Computed values

1. rhombohedral V2O3: MS2 calculated direct band gap 0.49 eV [observed: V2O3 (C2/c): band gap = 0.6 eV (at an unstated temperature)]
2. orthoferrite SmFeO3 (space group Pnma): PBE+U (remark: 4f levels left out) calculated direct band gap 2.09 eV [observed: optical gap = 2.06 eV]
3. clausthalite (PbSe), at the r2SCAN+rVV10 geometry: r²SCANh calculated direct band gap 0.95 eV [observed: smallest direct gap = 0.29 eV (rocksalt, 300 K, direct)]
4. cubic perovskite KCoF3: r²SCANh calculated direct band gap 3.82 eV
5. CsSc(SeO3)2 (space group Pnma, orthorhombic), geometry optimized with r2SCAN: HSE06 calculated direct band gap 5.89 eV [observed: optical gap = 5.2 eV (298 K, UV-vis diffuse reflectance)]
6. Cs2NaBiCl6 (space group Fm-3m, cubic), at the r2SCAN+rVV10 geometry: G₀W₀@r²SCAN calculated direct band gap 6.41 eV
7. Cr23C6 (space group Fm-3m, cubic): PBE0 calculated direct band gap 0.56 eV
8. LuCd4O(BO3)3 (space group Cm, monoclinic): HSEsol calculated direct band gap 3.89 eV